First-principles data

Q: What does r2SCAN linear response give for Ba2CoO4 in Pnma, #62?
A: The paramagnetic Curie temperature θ_p from linear-response theory is -90 K.
In experiments on Ba2CoO4 (P21/c), the Curie-Weiss temperature is -109 K (roughly, along a, from the magnetic susceptibility, on a single crystal).